Calculated properties

tetragonal Co$_8$Al(0 0 1) surface (space group I4/mmm), 7.0 Å film
functional: HSE06
calculated band gap: 0.00 eV

tetragonal Sc$_2$Rh$_5$P$_2$ (space group P4/mmm), neutral Sc-on-P antisite (Sc$_\text{P}$), 36-atom cell
functional: LDA
density of states within about 0.4 eV of the Fermi level: 0.539 states/eV per atom

Co3Ag (space group P-6m2)
functional: r²SCAN
longitudinal speed of sound in a polycrystal: 5.129 km/s
transverse speed of sound in a polycrystal: 2.561 km/s
elastic Debye temperature: 368.2 K

SrGe, (001) film, about 10 Å thick
functional: GGA-PBEsol
work function: 3.05 eV

orthorhombic vanadium disulfide (space group Cmcm)
functional: r²SCAN+D3(BJ)
net moment: 0.32 μB per atom

cubic Mn$_2$IrAl (space group F$\bar{4}$3m), neutral Mn monovacancy (V$_\text{Mn}$) (next to 4 Ir and 4 Mn), 32-atom cell
functional: PBEsol+DMFT
largest lasting moment of a d shell in the paramagnet: 3.644 μB
largest instantaneous moment of a d shell: 3.798 μB

CoNi (space group P-3m1), neutral Co-on-Ni antisite, 36-atom cell
functional: r²SCAN
density of states within about 0.4 eV of the Fermi level: 0.845 states/eV per atom
spin polarisation near the Fermi level: -64.87 %
net spin moment of the cell: 45.67 μB
largest spin moment on one atom: 1.929 μB

trigonal Ra$_2$MnF$_6$ (space group P$\bar{3}$m1)
functional: r²SCAN
largest spin moment on one atom: 4.591 μB

Ta5W4Ru, (110) film, about 9 Å thick
functional: HSEsol
work function: 4.92 eV

hexagonal Na$_3$LiC$_2$O$_6$ (space group P$\bar{6}$m2)
functional: mTASK
calculated band gap: 7.17 eV

orthorhombic MgCd$_2$S$_3$ (space group Cmc2$_1$)
functional: r²SCAN+D3(BJ)
volume: 24.1 Å³ per atom

BaTiAs2O8 (space group P-3), Cl substituting for O (4-fold site), 1 in 24
functional: MACE-MPA-0 (machine-learned potential)
substitution energy: 1.73 eV

triclinic Cs$_2$CdGeSO$_3$ (space group P1)
functional: HSE06
mean electron mass: 0.36 electron masses

monoclinic In$_2$Ga$_3$Al$_2$N$_7$ (space group Cm)
functional: MACE-MPA-0 (machine-learned potential)
shear modulus (Hill average): 81.27 GPa
Young's modulus (Hill average): 206.9 GPa
Poisson's ratio (Hill average): 0.273
Vickers hardness (empirical estimate): 12.27 GPa

rhombohedral Ca$_4$N$_2$BrI(11$\bar{2}$0) surface (space group R$\bar{3}$m), 7.4 Å film
functional: r²SCAN
surface energy: 0.72 J/m²

orthorhombic tantala (space group Cmmm), Ta-site Ce (Ce$_\text{Ta}$), 1 in 12
functional: HSE06
calculated widest gap near the Fermi level: 3.724 eV
calculated gap between filled and empty levels: 0.000 eV
measured: undoped Ta2O5 (Amm2): band gap 4.0 eV (powder, diffuse reflectance)